DFT results

Compound & Space group & Case & Theory & Remark & Highest Γ-point phonon frequency [1/cm] & experiment \\
\hline
tetragonal AsO$_4$Sb & I4$_1$md, #109 & - & PET-OMat-S (machine-learned potential) & without LO-TO splitting & 680 & - \\
hexagonal LaAu$_3$Cu$_2$ intermetallic & P6/mmm, #191 & - & MACE-MPA-0 (machine-learned potential) & without LO-TO splitting & 200 & - \\
L12 TiIr3 & Pm-3m & - & DFT-r2SCAN & without LO-TO splitting & 209 & - \\
tetragonal Nb$_5$In intermetallic & P4/mmm, #123 & ε$_{biax}$ = +2.4% in the (001) plane & PET-OMat-S (machine-learned potential) & without LO-TO splitting & 205 & - \\
tetragonal yttrium iron silicide YFe$_2$Si$_2$ & I4/mmm, #139 & - & DFT-PBEsol & without LO-TO splitting & 432 & - \\
SnSe2 & I4/mcm & - & DFT-r2SCAN & without LO-TO splitting & 262 & - \\
Cs2CaSe2 & Ibam & - & DFT-r2SCAN & without LO-TO splitting & 273 & - \\
monoclinic ordered K$_{0.5}$Rb$_{0.5}$AlSe$_2$ & Pm, #6 & - & DFT-PBEsol & without LO-TO splitting & 445 & - \\
orthorhombic ordered Mg$_{0.5}$Cd$_{0.5}$Te & Pmn2$_1$, #31 & - & DFT-PBEsol & without LO-TO splitting & 253 & - \\
tetragonal Nb$_5$Fe intermetallic & P4/mmm, #123 & +1.6% biaxial (001) strain at constant perpendicular cell length & MACE-MPA-0 (machine-learned potential) & without LO-TO splitting & 219 & - \\
CaZnOS & P63mc & - & DFT-PBEsol & without LO-TO splitting & 605 & - \\
tetragonal B$_2$CSe & I$\bar{4}$2d, #122 & - & DFT-PBEsol & without LO-TO splitting & 982 & - \\
tetragonal Mo$_4$Ag intermetallic & I4/m, #87 & - & DFT-PBEsol & without LO-TO splitting & 228 & - \\
hexagonal rubidium sodium phosphide Rb$_2$NaP & P6$_3$/mmc, #194 & ε$_{biax}$ = -0.75% in the (0001) plane & DFT-r2SCAN & without LO-TO splitting & 179 & - \\
orthorhombic yttrium tantalate (YTaO$_4$) & Cmc2$_1$, #36 & - & DFT-r2SCAN & without LO-TO splitting & 890 & YTaO4 (C2/c): highest zone-centre phonon 825 cm⁻¹ (powder, Raman at room temperature) \\
tetragonal TaPt$_8$ intermetallic & I4/mmm, #139 & -1.6% [100] uniaxial strain & DFT-r2SCAN & without LO-TO splitting & 183 & - \\
orthorhombic ordered PbHf$_{0.5}$Ti$_{0.5}$O$_3$ & Imm2, #44 & at a pressure of 8 GPa & SevenNet-l3i5+D3(BJ) (machine-learned potential) & without LO-TO splitting & 830 & - \\
tetragonal VPd$_2$Zn intermetallic & P4/mmm, #123 & - & DFT-PBEsol & without LO-TO splitting & 275 & - \\
cubic lithium scandium platinum silicide LiScPtSi & F$\bar{4}$3m, #216 & - & DFT-PBEsol & without LO-TO splitting & 406 & - \\
triclinic C$_6$H$_4$ClNO$_2$ & P1, #1 & at a pressure of 4 GPa & r2SCAN+D3(BJ) & without LO-TO splitting & 3249 & - \\
rhombohedral sodium scandium bismuth oxide NaScBi$_2$O$_6$ & R3, #146 & ε$_{biax}$ = -3% in the (0001) plane & r2SCAN+D3(BJ) & without LO-TO splitting & 600 & - \\
W2Mo4C5Si & P3m1 & - & PET-OMat-S (machine-learned potential) & without LO-TO splitting & 714 & - \\
Tl2Ga2S3Se & Cm & - & rVV10 & without LO-TO splitting & 339 & - \\
orthorhombic zirconium vanadium boride ZrV$_3$B$_4$ & Pmm2, #25 & - & PET-OMat-S (machine-learned potential) & without LO-TO splitting & 850 & - \\
tetragonal Pt$_4$Zn intermetallic & I4/m, #87 & - & DFT-PBEsol & without LO-TO splitting & 175 & - \\
rhombohedral C$_3$Lu$_2$N$_6$ & R$\bar{3}$c, #167 & lattice parameters set to Sc$_2$C$_3$N$_6$ values & DFT-PBEsol & without LO-TO splitting & 2327 & unstrained C3Lu2N6 (R-3c): highest zone-centre phonon 2080 cm⁻¹ (infrared) \\
cubic HfRhCo$_4$ intermetallic & F$\bar{4}$3m, #216 & lattice parameters set to NbRhCo$_4$ values & MACE-MPA-0 (machine-learned potential) & without LO-TO splitting & 289 & - \\
monoclinic titanium zirconium tin sulfide TiZrSnS$_6$ & Cm, #8 & ε$_{biax}$ = -0.8% in the (001) plane & MACE-MPA-0+D3(BJ) (machine-learned potential) & without LO-TO splitting & 340 & - \\
tetragonal gold copper vanadium selenide AuCu$_2$VSe$_4$ & P$\bar{4}$2m, #111 & - & DFT-PBEsol & without LO-TO splitting & 330 & - \\
cubic TiNbAl$_4$ intermetallic & F$\bar{4}$3m, #216 & lattice parameters set to LuNbAl$_4$ values & DFT-HSE06 & without LO-TO splitting & 491 & - \\
chalcopyrite CuGaS2 & I-42d & -3% uniaxial strain along [110] & DFT (LDA) & without LO-TO splitting & 378 & unstrained CuGaS2 (chalcopyrite, I-42d): highest zone-centre phonon 372 cm⁻¹ (Raman spectroscopy) \\
NbRuNiAl & I-4m2 & at 6 GPa & DFT-r2SCAN & without LO-TO splitting & 355 & - \\